Experiment gives Ga0.8Al0.2N (alloy, P63mc) a band gap of 3.81 eV (film, photoluminescence peak). HSE06@PBE gives ordered Ga0.8Al0.2N (space group Cm) a computed smallest valence-to-conduction band gap at the same k-point of 3.197 eV.